First-principles data

- Sr2RuNbO6 [P4/mmm]: MACE-MPA-0 (machine-learned potential) elastic constant C44 55.48 GPa
- rocksalt LaS: GGA-PBE elastic constant C44 23.24 GPa, Poisson's ratio (Hill average) 0.287, longitudinal speed of sound in a polycrystal 4.912 km/s, transverse speed of sound in a polycrystal 2.683 km/s, elastic Debye temperature 302.8 K [experiment: Debye temperature 276 K (calorimetric, low-temperature specific heat)]
- CdSnPAs [R3m]: PBE+D3(BJ) elastic constant C44 16.23 GPa
- HfMoN2 [P-6m2]: SevenNet-0 (machine-learned potential) elastic constant C44 80.19 GPa, Poisson's ratio (Hill average) 0.369, longitudinal speed of sound in a polycrystal 5.633 km/s, transverse speed of sound in a polycrystal 2.569 km/s, elastic Debye temperature 392.7 K